Computed values

crystal & space group & system & functional & remark & result & measured \\
\hline
SrPbTiSnO6 & Pmm2 & -1.5% biaxial strain in the (001) plane & LDA & - & atomic volume 12.3 A^3/atom & - \\
face-centered cubic Au & - & - & r²SCAN & - & density of electronic states g(E) within roughly 0.2 eV on either side of the Fermi level 0.271 states/eV per atom; Fermi-surface average of vF 14.26 10⁵ m/s; G_VRH 20.81 GPa; modulus of elasticity (Hill average) 59.74 GPa; C11 170.9 GPa; C12 146.6 GPa & shear modulus 27 GPa (fcc), Young's modulus 79 GPa (fcc), C11 192.3 GPa (fcc, 300 K), C12 157 GPa (fcc) \\
NaBaNbBiO6 & No. 216 & - & PBEsol & - & ΔEf -2.14 eV/atom & - \\
wurtzite InN & - & +1.5% [1-100] uniaxial strain, lateral dimensions fixed & LAK & - & ΔE vs. the undeformed cell 2.284 meV per atom; uniaxial stress σ (positive in tension) 3.189 GPa & - \\
rock-salt CsBr & - & biaxially strained by -3% in the (001) plane & MACE-MPA-0 (machine-learned potential) & - & lowest q = 0 optical phonon frequency ν_opt (minus sign if imaginary) 63.10 1/cm & - \\
cubic CsPbBr3 & Pm-3m & -1.5% uniaxial strain along [110] & PBEsol & without LO-TO splitting & ω_max(Γ) 106 1/cm & - \\
VTe2 & - & free-standing 2D crystal, both in-plane lattice constants changed by +1% & PBEsol & doubtful & density of electronic states g(E) within roughly 0.2 eV on either side of the Fermi level 0.635 states/eV per atom; highest spin moment of any atom 0.701 Bohr magnetons & - \\
pyrargyrite (Ag3SbS3) & - & - & PBEsol & - & atomic volume 21.3 A^3/atom & volume 21.94 Å³/atom (diffraction) \\